Calculated properties

Formula, Space group, Case, Method, Remark, Magnetic moment per atom [μB per atom], observed
CaGeRu3Sn, P-6m2, -, mBEEF, -, 0.3, -
Ni2Pt3, C2/m, -, PBEsol, -, 0.4, -
Ti4Co3Cu, Pmmm, -, LDA, -, 0.0, -
NiPt, R-3m, on the lattice of CuNi, r²SCAN+rVV10, -, 0.5, "unstrained NiPt (disordered, Fm-3m): saturation moment per atom 0.25 μB (disordered, vibrating sample magnetometer)"
Na2MnSnS4, I-4, +3% biaxial strain in the (001) plane, HSE06, -, 0.0, -
Ni3Ag, Pm-3m, on the lattice of Ni3In, HSE06, -, 0.6, -
full-Heusler GeMnRh2, -, -, HSE06, -, 1.3, "saturation moment per atom 1.07 μB (L21, spontaneous magnetisation at 4.2 or 5 K)"
CoNi3, I4/mmm, -, r²SCAN+SOC, -, 1.0, "CoNi3 (Fm-3m): saturation moment per atom 0.9 μB (extrapolated to 0 K and infinite field, magnetic induction)"
magnetite (Fe3O4), Fd-3m, -, PBEsol+SOC, "doubtful: the run may have ended in a false, metastable or unconverged electronic or spin state", 1.8, "saturation moment per atom 0.57 μB (magnetite, approximate value)"
spinel MgO4V2, -, +2% biaxial strain in the (001) plane, r²SCAN+D3(BJ)-ATM, not the ground state, 0.6, -
CrNY2, R-3m, -1.5% biaxial strain in the (0001) plane, HSE12s, -, 0.8, -
O5SiV2, I4_1/amd, -3% uniaxial strain along [001], PBEsol, -, 0.4, -
XA-type CoFe2Si, -, -, AM05, -, 1.2, saturation moment per atom 1.248 μB (inverse Heusler Xa (Hg2CuTi type))
MoSe4V, P-6m2, -, rVV10, -, 0.2, -
CoCuPt2, Pmmm, -, LDA, -, 0.6, -
ordered Sc2Hf0.5Ti0.5In3, I4/mmm, -, AM05+SOC, -, 0.0, -
CrGaRu2, Fm-3m, -, HSE06, doubtful, 0.4, -
As2Ba2MnO2Zn2, I4/mmm, +1% biaxial strain in the (001) plane, TM, -, 0.5, -
ErSBr, Pmmn, -, HSE06+D3(BJ), -, 1.0, -
Co4Ir2Ni3, C2/m, -, HSE06, doubtful: the cell isn't fully relaxed, 1.5, -
BPbTi3, Pm-3m, on the lattice of Ti3GaB, PBEsol, -, 0.0, -
Ba2CuNiO4, C2/m, -, TASK, -, 0.1, -
Fe2In3Mn, Cmmm, -, PBEsol, -, 0.0, -
CrGaMn2, Fm-3m, -, SOGGA, doubtful, 0.3, -
DyIrSi3, I4mm, -, HSE06, -, 1.0, -
MnNi4Pt, Cmmm, +1.5% uniaxial strain along [100], r²SCAN+rVV10, -, 1.2, -
BiMn2S, R-3m, -, r2SCAN, -, 2.2, -
CaNi4O8, R-3m, -1% uniaxial strain along [0001], LDA, -, 0.1, -
Pt7Ni2, P-31m, -, BEEF-vdW, -, 0.4, -
gamma-Ni2O4Si, -, -, LDA, -, 0.6, -
CrMo2Os6Si3, Immm, on the lattice of CrMo2Fe6Si3, LDA, -, 0.1, -
Li3O4Rh, Cmmm, -, r2SCAN, not the ground state, 0.2, -